intermetallic Y₂CoGa₈ [P4/mmm] by r2SCAN => energy of formation -0.50 eV per atom
IrCo4Ni2 [R3m], -2% biaxial strain in the (0001) plane by PBEsol => density of states within about 0.2 eV of the Fermi level 1.188 states/eV per atom, spin polarisation near the Fermi level -41.54 %, largest spin moment on one atom 1.655 μB, energy relative to the unstrained cell 17.28 meV/atom, mean in-plane stress, positive in tension -12.70 GPa
CuCoCl₃I [P1] by PBEsol => net moment 0.66 μB per atom
FeMnSe3 [P21/m] by PBEsol => volume 16.9 Å³ per atom
intermetallic SrPd₂In [Pmma], +1% equibiaxial strain in (001) by r2SCAN => longest distance from Pd to its first shell of neighbours 3.470 Å, strain normal to the (001) plane -0.782 %
MoSeTe [Pm], -0.5% equibiaxial strain in (001) by rev-vdW-DF2 => calculated band gap 0.00 eV
Mg₂ZnGe₂O₇ [P4̄2₁m] by r2SCAN => calculated band gap 2.98 eV
Na2LiFeH6 [Fm-3m] by PET-OMat-S (machine-learned potential) => shear modulus (Hill average) 26.45 GPa, Young's modulus (Hill average) 65.04 GPa, elastic constant C11 68.07 GPa, elastic constant C12 26.08 GPa, elastic constant C44 30.87 GPa, Poisson's ratio (Hill average) 0.230
C₁₈H₁₀Cl₂P₂ [P2₁/c] by HSE06+D3 => density 1.504 g/cm³, mean distance to the nearest neighbour 1.260 Å, lattice constant a 14.62 Å, lattice constant b 7.426 Å, lattice constant c 7.326 Å, β of the conventional cell 94.48 °
intermetallic Mn₄Co₃Ni [P4/mmm] by LDA => bulk modulus 223 GPa
intermetallic Y₃ZnGa₂ [I4/mmm], +3% equibiaxial strain in (001) by SevenNet-0 (machine-learned potential) => volume 23.6 Å³ per atom
Ga2IBr [C2/m], -0.8% biaxial strain in the (001) plane by HSE06+D3 => lattice constant a 8.853 Å, lattice constant b 4.584 Å, lattice constant c 14.42 Å, density 4.054 g/cm³, mean distance to the nearest neighbour 2.552 Å, shortest distance from Br to its first shell of neighbours 2.557 Å
intermetallic Co₄Cu₅ [I4/mmm] by EAM (force field) => elastic constant C44 93.18 GPa, Poisson's ratio (Hill average) 0.303, longitudinal speed of sound in a polycrystal 4.909 km/s, transverse speed of sound in a polycrystal 2.609 km/s, elastic Debye temperature 384.7 K
AuS2I [C2221] by HSE06+D3 => volume 29.6 Å³ per atom
ordered Mg₀.₄Cd₀.₂Zn₀.₄S [I4̄m2] by r2SCAN => hole mass (harmonic mean over directions) 0.590 m_e
TaPt7 [C2/m] by SevenNet-l3i5 (machine-learned potential) => bulk modulus 246 GPa
Mg₃MoN₄ (magnesium molybdenum nitride) [Pmn2₁], +1.5% equibiaxial strain in (010) by HSE06 => volume 12.9 Å³ per atom
intermetallic ZrPd₃ [Pm3̄m], at the lattice parameters of YPd₃ by PET-OMAD-S (machine-learned potential) => bulk modulus 130 GPa
Ba2Au5Sb2As [P-4m2] by MACE-MPA-0 (machine-learned potential) => energy of formation -0.50 eV per atom
Ba₅Hf₄O₁₃ (barium hafnium oxide) [I4/mmm], under uniaxial strain of +1% in the [001] direction by PBEsol => hole mass (harmonic mean over directions) 1.576 m_e, energy relative to the unstrained cell 0.997 meV/atom, uniaxial stress, positive in tension 2.335 GPa
NbCr₃Al₂C₂ (niobium chromium aluminum carbide) [P3m1] by PET-OMat-S (machine-learned potential) => energy of formation -0.24 eV per atom
Hg₂Zn₅S₇ (mercury zinc sulfide) [I4̄m2] by MACE-MPA-0+D3(BJ) (machine-learned potential) => energy of formation -0.67 eV per atom
Ge2PbS3 [P-3m1] by LDA => volume 21.0 Å³ per atom
CH₃N₃O₂S [P1̄], under uniaxial strain of +1% in the [001] direction by HSE06+D3 => volume 11.4 Å³ per atom [experiment: unstrained CH3N3O2S (P-1): volume 11.45 Å³/atom (120 K, diffraction)]
Cr3Pt7 [C2/m] by HSE06 => net moment 0.96 μB per atom [experiment: Cr1.2Pt2.8 (alloy, Cu3Au type, Pm-3m): saturation moment per atom 0.44 μB (300 K)]
ordered Ta₃Al₀.₅Ga₀.₅ [Amm2] by PBEsol => energy of formation -0.15 eV per atom
Mg3BN3 [P4/mmm] by r2SCAN => volume 10.6 Å³ per atom [experiment: Mg3BN3 (P63/mmc): volume 12.46 Å³/atom (diffraction)]
C₂H₄Bi₄ [Cc] by PET-MAD-S 1.6+D3(BJ) (machine-learned potential) => volume 20.8 Å³ per atom
Zn3SSeTe [Imm2], +1.5% uniaxial strain along [010] by PBEsol => hole mass (harmonic mean over directions) 0.233 m_e, energy relative to the unstrained cell 1.128 meV/atom, uniaxial stress, positive in tension 1.132 GPa
SrCuSb (strontium copper antimonide) [P6₃/mmc] by vdW-DF-cx => energy of formation -0.71 eV per atom
Hf3Zr3RuSb2 [P-62m] by HSE06 (remark: doubtful: it includes the strain energy of another functional's geometry) => energy of formation -0.70 eV per atom
NbGe₂ (niobium germanide) [Pnma] by MACE-MPA-0 (machine-learned potential) => lowest optical phonon at the zone centre (negative if imaginary) 93.24 cm⁻¹